Calculated properties

Crystal; Space group; Case; Theory; Remark; Result; experimental value
Na2BaSiSe4; I-42m; (100) surface, 3.7 Å film; DFT-PBEsol; -; E_vac − E_VBM 5.49 eV; -
SnVTi; I4/mmm, No. 139; -; DFT-PBEsol; -; "C33 233.1 GPa; C44 28.64 GPa; Poisson's ratio from the Hill-averaged bulk and shear moduli 0.379"; -
FeCl3; P1, No. 1; point defect Mn(Fe) (site 1 of 2), 1-in-8 replacement; rVV10; -; "unit-cell parameter a 3.688 Å; unit-cell parameter b 6.966 Å; c-axis lattice parameter 8.883 Å; average of the 4 shortest interatomic distances from the doping site 2.282 Å; relative variation of the volume per atom -1.155 %"; -
PdWNb6; I4/mmm, No. 139; (100) facet, 4.6-Å-thick slab; DFT-r2SCAN; -; DOS within ~0.2 eV of EF 1.256 states/eV per atom; -
AgLaCaTe3; P21/m, No. 11; (010) facet, 10.8-Å-thick slab; vdW-DF-cx; -; calculated direct gap Eg,dir 0.803 eV; -
RbCl2; I4/mmm; (100) surface, 11.2 Å film; HISS; -; E_vac − E_VBM 6.85 eV; -
UB2O6; -; sheet; DFT-r2SCAN; -; E_vac − E_VBM 8.25 eV; -
PtNi2Si3; R3m; (11-20) surface, 3.7 Å film; DFT-HSE06; doubtful: the cells may differ in a second way, such as a distortion that only some of them made, so their differences needn't come from the stated change; workfunction 4.92 eV; -
Al3Cu2NiHf2Sc; Amm2, No. 38; (010) facet, 11.1-Å-thick slab; DFT-HSE06; -; calculated energy gap 0.00 eV; -
Sn2Au9W; R3, No. 146; large pair separation; DFT-r2SCAN; doubtful; pair interaction energy (negative = attractive) -0.417 eV; -
V5P3; P63/mcm, No. 193; point defect C(i)[0], 32-atom host supercell, P-rich regime; PET-OMat-S (machine-learned potential); -; energy of formation -0.97 eV; -
Sc6Zr2O; C2/m; -; DFT-PBEsol; -; formation energy from the elements -0.65 eV/atom; -
Hf2PbC; P63/mmc; -; DFT-r2SCAN; -; "unit-cell parameter a 3.372 Å; c-axis lattice parameter 14.55 Å"; a = 3.358 Å (powder)
BaTeS3; Pnma, No. 62; (001) facet, 16.5-Å-thick slab; WC; -; E_vac − E_VBM 4.61 eV; -
H2MnPCO6; C2/m, No. 12; -; r²SCAN+rVV10; -; maximum local spin moment 4.421 Bohr magnetons; -
Zn2Ag2La; I4/mmm, No. 139; (100) facet, 4.3-Å-thick slab; MACE-MPA-0 (machine-learned potential); -; surface energy σ 0.76 J m-2; -
PdCrAs; P-62m, No. 189; (10-10) facet, 22.4-Å-thick slab; DFT-PBEsol; -; "average nearest-neighbor distance ⟨dNN⟩ 2.456 Å; height difference between the highest and lowest nuclei in the film 20.63 Å; shortest interatomic distance d_min 2.378 Å"; -
Ag4Al3; R3; -; EAM (force field); -; "GH 30.12 GPa; Young's modulus (Voigt–Reuss–Hill average) 82.66 GPa; C11 155.4 GPa; C12 87.88 GPa; C13 80.37 GPa; C33 161.6 GPa"; -
Ba2Pt; R-3m; (11-20) surface, 11.3 Å film; WC; -; workfunction 2.26 eV; -
Pt2ScY; Fm-3m, No. 225; point defect Mn(Sc), 1-in-8 replacement; SCAN+rVV10; -; "DOS within ~0.4 eV of EF 0.497 states/eV per atom; spin polarization near the Fermi level -1.04 %; net spin magnetization integrated over the cell 4.695 Bohr magnetons; maximum local spin moment 4.368 Bohr magnetons"; -
ZrCaO3; Cmcm, No. 63; (010) facet, 5.2-Å-thick slab; SevenNet-l3i5 (machine-learned potential); -; surface energy σ 1.50 J m-2; -
MoNb3CN2; Immm, No. 71; -; DFT-r2SCAN; -; formation energy from the elements -0.85 eV/atom; -
PdPt2Ge; Fmmm, No. 69; -; r²SCAN+SOC; -; DOS within ~0.4 eV of EF 0.333 states/eV per atom; -
GaIn4As2Sb3; Imm2, No. 44; -; DFT-PBEsol; -; "GH 22.81 GPa; Young's modulus (Voigt–Reuss–Hill average) 59.15 GPa; Poisson's ratio from the Hill-averaged bulk and shear moduli 0.296; empirically predicted hardness HV 3.444 GPa; polycrystalline longitudinal sound velocity 3.742 km s⁻¹; aggregate shear-wave velocity VS 2.013 km s⁻¹"; -
MoFe4; I4/m; (110) surface, 4.5 Å film; DFT-r2SCAN; doubtful; "DOS within ~0.2 eV of EF 1.000 states/eV per atom; spin polarization near the Fermi level -51.48 %; maximum local spin moment 2.909 Bohr magnetons"; -
D019 Ir3W; -; point defect Na(Ir), 1-in-18 replacement; DFT-HSE06; -; DOS within ~0.4 eV of EF 0.420 states/eV per atom; -
Ni4Ta3; I4/mmm, No. 139; (100) facet, 6.3-Å-thick slab; r²SCAN+rVV10; doubtful: it includes the strain energy of another functional's geometry; surface energy σ 3.43 J m-2; -
Co3MoTi4; P4/mmm, No. 123; (110) facet, 6.4-Å-thick slab; vdW-DF-C09; -; DOS within ~0.2 eV of EF 0.983 states/eV per atom; -
HgGeS; P3m1; -; PET-OMat-S (machine-learned potential); -; minimum optical phonon frequency ω_min at the Γ point (imaginary modes negative) 17.41 cm^-1; -
SnGe6STe6; Cm, No. 8; point defect Vac(Ge)[0] (site 5 of 6), simulation box of 42 atoms; r²SCAN+rVV10; -; "calculated width of the largest electronic gap close to EF 0.568 eV; calculated HOMO-LUMO gap 0.000 eV"; -
Zn8In3MgCa2; P-4m2, No. 115; -; DFT-PBEsol; -; cell volume per atom 19.4 A^3/atom; -
Pt5AgZn6; Cmmm; (010) surface, 6.0 Å film; DFT-r2SCAN; doubtful; workfunction 4.79 eV; -